{"compound": "Ba2YCu3O7", "space_group": "Pmmm", "method": "PBEsol", "G (polycrystalline average) [GPa]": 62.6, "polycrystalline elastic modulus E [GPa]": 162, "isotropic Poisson ratio ν": 0.295, "elastic stiffness coefficient c11 [GPa]": 235, "elastic stiffness coefficient c12 [GPa]": 132, "elastic stiffness coefficient c13 [GPa]": 75.5, "experiment": "shear modulus = 63.09 GPa (powder, 0 K, ultrasonic pulse-echo), Young's modulus = 157.9 GPa (powder, 0 K, ultrasonic pulse-echo), Poisson's ratio = 0.26"}